First-principles data

GGA-PBE gives MnSnSe3 [R3, rhombohedral] a formation energy of -0.37 eV per atom.

r²SCAN+rVV10 gives Sn2TiTaO6 [Pmm2, orthorhombic] a formation energy of -2.39 eV per atom.

GGA-PBE predicts that Al2NP [R3m, rhombohedral] has a formation energy of -0.67 eV per atom.

GGA-PBE gives Sn4Si4C5Ge3 [P3m1, trigonal] (remark: doubtful: it includes the strain energy of another functional's geometry) a formation energy of 0.38 eV per atom.

DFT-LDA gives WSeTe [P3m1, trigonal] (remark: doubtful: it includes the strain energy of another functional's geometry) a formation energy of -0.32 eV per atom.

GGA-PBEsol predicts that ZrSn3Se8 [R-3m, rhombohedral] has a formation energy of -0.54 eV per atom.

MACE-MPA-0 (machine-learned potential) gives InBNP [P3m1] a formation energy of -0.10 eV per atom.

GGA-PBE gives PbSiAs2 [R3m, rhombohedral] (remark: doubtful: it includes the strain energy of another functional's geometry) a formation energy of 0.09 eV per atom.

PET-OMat-S (machine-learned potential) gives SbB3N4 [P-6m2, hexagonal] (remark: doubtful: it includes the strain energy of another functional's geometry) a formation energy of 1.09 eV per atom.

PET-MAD-S 1.6 (machine-learned potential) predicts that GaBNP [Pmn21, orthorhombic] has a formation energy of -0.51 eV per atom.

GGA-PBE gives CsKAgScCl6 [F-43m, cubic] a formation energy of -1.79 eV per atom.

PET-OMat-S (machine-learned potential) predicts that CeGa2 [P6/mmm, hexagonal] has a formation energy of -0.58 eV per atom. As measured, it has a formation enthalpy of -213.3 kJ/mol (high-temperature direct synthesis calorimetry).

GGA-PBEsol predicts that YAgOTe [R3m, rhombohedral] has a formation energy of -1.43 eV per atom.

GGA-PBEsol gives Mo3Ru3Ge2Si [P-6, hexagonal] a formation energy of -0.16 eV per atom.

GGA-PBEsol predicts that Ni3ISn2N [R3m, rhombohedral] has a formation energy of -0.01 eV per atom.

PBE+U gives MnPtF4 [I4/mcm, tetragonal] a formation energy of -2.02 eV per atom.